According to r²SCAN, ScSiGeTaO8 [I-4m2] (biaxial ε_∥ = +2.4%, (001) plane) has a calculated smallest direct gap of 4.371 eV.
At the DD-r2SCANH level, C10H4N2S2 [P21/c] (biaxial ε_∥ = +3%, (010) plane) shows a calculated smallest direct gap of 3.907 eV.
At the HSE level, Cd3Mg2S4Se [Imm2] shows a calculated smallest direct gap of 1.766 eV.
According to B1WC, Sr4CaTe5 [R-3m] (lattice parameters set to Ba4CaTe5 values) has a calculated smallest direct gap of 2.983 eV.
At the WC level, TlIBr6 [P-1] shows a calculated smallest direct gap of 1.693 eV.
At the rMS-RPBEl level, Ag2Cu2AlInGa2Se4Te4 [C2] (biaxial ε_∥ = +2%, (100) plane) shows a calculated smallest direct gap of 0.361 eV.
When unstrained V2O5 (Pmmn) is measured, the smallest direct gap is 2.3 eV (powder, diffuse reflectance). At the HSE level, V2O5 [Pbam] (+1.5% shear strain between [010] and [001]) shows a calculated smallest direct gap of 2.563 eV.
At the rev-vdW-DF2 level, C6H10Cl4N4Pt [P-1] (at 1.5 GPa) shows a calculated smallest direct gap of 2.366 eV.
At the HSE06+D3(BJ) level, C4H4TlI3N2 [P-1] shows a calculated smallest direct gap of 2.890 eV and a harmonic mean of the directional hole effective masses of 2.629 m₀.
At the PBEsol+D3 level, Mg2CdZnO4 [Pm] (+1.6% uniaxial strain along [100]) shows a calculated smallest direct gap of 1.381 eV.
At the HSE level, RbKNaAs [P63mc] shows a calculated smallest direct gap of 0.696 eV and a median of the energy distribution of optical transitions of 3.341 eV.
At the GGA-PBEsol level, YGe2TaO8 [I-4m2] (+4.5% uniaxial strain along [001], other dimensions held) shows a calculated smallest direct gap of 3.028 eV.